First-principles data

According to r²SCAN, CsPbO6I [P312] (on the lattice of CsGeO6I) has a softest optical mode frequency at q = 0 (negative if unstable) of 29.58 cm⁻¹.
According to LDA, rhombohedral lead tin sulfide Pb₃SnS₄ [R3̄m] (+2.4% biaxial strain parallel to (0001), zero out-of-plane strain) has an E_strain of 12.01 meV per atom and a half-trace of the in-plane stress tensor (compression negative) of 3.155 GPa.
According to HSEsol, hexagonal titanium palladium germanide TiPdGe [P6̄2m] has a volume per atom of 15 A^3/atom. Experimentally, it has a volume of 15.52 Å³/atom (293 K, diffraction).
According to GFN1-xTB (tight binding), orthorhombic InAl₃P₂SbAs [Amm2] (at a pressure of 1.5 GPa) (remark: without LO-TO splitting) has a highest-frequency Γ mode without LO–TO splitting of 423 cm⁻¹.
According to PET-OMat-S (machine-learned potential), Cu2SiSe3 [Imm2] (at 0.5 GPa) has a volume per atom of 21 A^3/atom.
At the PBEsol level, monoclinic Na₆Al₂AsP₃ [Cm] (remark: doubtful) shows a hole conductivity effective mass (directional harmonic mean) of 1.523 m0.
According to r2SCAN+SOC, monoclinic Cu₂ZnSiS₂Se₂ [C2] has an E_form of -0.6 eV per atom.
According to MACE-MPA-0 (machine-learned potential), Ti3InN [Cmmm] has a Hill-averaged shear modulus G_H of 53.62 GPa, a polycrystalline Young's modulus (Hill) of 139.1 GPa, a ν_H of 0.297, a longitudinal sound speed in the polycrystalline material of 5.667 km s⁻¹, a v_t (polycrystal) of 3.043 km s⁻¹ and a θ_D from elastic constants of 404.6 K.
According to AFQMC, cubic potassium tin hydride K₂SnH₆ [Fm3̄m] has a crystal binding energy relative to isolated atoms of 2.155 eV per atom.
According to SevenNet-l3i5 (machine-learned potential), trigonal strontium lanthanum nickel antimonide SrLaNi₂Sb₂ [P3̄m1] has an elastic constant C44 of 31.11 GPa, a ν_H of 0.318, a longitudinal sound speed in the polycrystalline material of 3.975 km s⁻¹, a v_t (polycrystal) of 2.053 km s⁻¹ and a θ_D from elastic constants of 235.8 K.
At the TM level, orthorhombic vanadium ruthenium iridium oxide VRuIr₂O₈ [Immm] shows a calculated band-gap energy of 0.0 eV.
At the AM05 level, orthorhombic magnesium aluminum oxide MgAl₂O₄ [Cmcm] (remark: doubtful: it includes the strain energy of another functional's geometry) shows a total-energy difference E − E_Fd3̄m of 93.00 meV per atom.
At the PET-OMat-S (machine-learned potential) level, TaV2Ge6 [C222] (remark: without LO-TO splitting) shows a highest-frequency Γ mode without LO–TO splitting of 268 cm⁻¹.
At the evGW0@r2SCAN level, monoclinic HgSc₂Se₂Te₂ [C2] shows a calculated min. direct gap of 2.663 eV.
According to PET-OMat-S (machine-learned potential), cubic intermetallic LiNi₇ [Fm3̄m] has a Hill-averaged shear modulus G_H of 84.72 GPa, a polycrystalline Young's modulus (Hill) of 218.1 GPa, an elastic constant C11 of 232.6 GPa, an elastic constant C12 of 139.8 GPa, an elastic constant C44 of 126.7 GPa and a ν_H of 0.287.
At the r²SCAN level, trigonal indium gallium nitride In₂GaN₃ [P3m1] shows a softest optical mode frequency at q = 0 (negative if unstable) of 71.20 cm⁻¹, a lattice thermal conductivity at 300 K, averaged over x, y and z of 56.45 W/m-K, an in-plane (⊥ c) lattice thermal conductivity at 300 K of 59.23 W/m-K, a κ_L,c(300 K) of 50.90 W/m-K and an average κ_L at 300 K (isotopically pure) of 57.70 W/m-K.
According to HISS, Pt3Al [P-6m2] (on the lattice of Au3Al) has an electronic DOS in a window of about ±0.2 eV centered on the Fermi energy of 0.365 states/eV per atom.
According to DD-RSH-CAM, orthorhombic LaIBr₂ [Cmc2₁] has a calculated band-gap energy of 4.4 eV.
At the N12 level, rhombohedral In₃Ga₂P₄Sb [R3m] ((0001) biaxial strain, ε = +1.6%) (remark: without LO-TO splitting) shows a highest-frequency Γ mode without LO–TO splitting of 359 cm⁻¹.
According to PET-OMAD-S (machine-learned potential), orthorhombic scandium gallium nitride Sc₅GaN₆ [Pmmm] has a Hill-averaged shear modulus G_H of 145.0 GPa, a polycrystalline Young's modulus (Hill) of 348.1 GPa, a ν_H of 0.200, a longitudinal sound speed in the polycrystalline material of 8.964 km s⁻¹, a v_t (polycrystal) of 5.488 km s⁻¹ and a θ_D from elastic constants of 814.0 K.
According to PET-OMat-S (machine-learned potential), rhombohedral lead cadmium tin selenide Pb₂CdSnSe₄ [R3m] has an E_form of -0.5 eV per atom.
According to r²SCAN, monoclinic ZnCd₂Al₃Bi₃Te₃ [Cm] has a softest optical mode frequency at q = 0 (negative if unstable) of 34.28 cm⁻¹.
According to WC, AgAu4Sn [F-43m] has a volume per atom of 20 A^3/atom.
According to HSE06, rhombohedral barium iridium germanide BaIrGe₂ [R3̄m] has an electronic DOS in a window of about ±0.2 eV centered on the Fermi energy of 0.535 states/eV per atom, a mean Fermi speed of 4.987 10⁵ m/s, a Hill-averaged shear modulus G_H of 34.31 GPa, a polycrystalline Young's modulus (Hill) of 90.64 GPa, an elastic constant C11 of 165.8 GPa and an elastic constant C12 of 85.61 GPa.
At the r2SCAN+rVV10 level, triclinic WMoSe₂S₂ [P1] shows a volume per atom of 19 A^3/atom.
According to HSE06, tetragonal TiGeAs [P4/nmm] has an electronic DOS in a window of about ±0.2 eV centered on the Fermi energy of 0.307 states/eV per atom.
At the B1WC level, hexagonal CdSe shows a calculated min. direct gap of 1.455 eV. As measured, it has a band gap of 1.74 eV (α, 298 K).
At the HSE06 level, trigonal thallium lead chloride Tl₂PbCl₆ [P3̄m1] shows an E_form of -0.9 eV per atom.
At the HSE06 level, Cu2CdSiS2Te2 [C2] (remark: without LO-TO splitting) shows a highest-frequency Γ mode without LO–TO splitting of 485 cm⁻¹.
According to r²SCAN, orthorhombic Al₃N₂P [Imm2] has an E_form of -1.2 eV per atom.
According to r²SCAN, rhombohedral cadmium zinc sulfide Cd₄Zn₃S₇ [R3m] has a m_e* of 0.17 m0.
According to PET-OMat-S (machine-learned potential), cubic intermetallic Au₂SnIn [Fm3̄m] (remark: without LO-TO splitting) has a highest-frequency Γ mode without LO–TO splitting of 86 cm⁻¹.